Simulation summary

Formula	Symmetry	System	Theory	Remark	Volume per atom [Å³/atom]	lab value
MoCo	R-3m	-	r²SCAN	not the ground state	13.6	-
C2H4S2	Pna21	-	r2SCAN+D4	-	13.9	-
TiPt2Se5Te	P3m1	-	r2SCAN+rVV10	-	22.7	-
TlCs2Br3	Immm	-	r²SCAN	-	44.7	-
RhCo6	C2/m	+1.5% biaxial strain in the (001) plane	GGA-PBEsol	-	11.2	-
C5H5BrClN	Pca21	-	PET-OMat-S+D3(BJ) (machine-learned potential)	-	12.6	volume 12.89 Å³/atom (297 K, diffraction)
Ruddlesden-Popper ZrBa2O4	-	-	r²SCAN	-	16.9	volume 17.16 Å³/atom (diffraction)
In4AgHf5	P4/mmm	-	SOGGA	-	20.2	-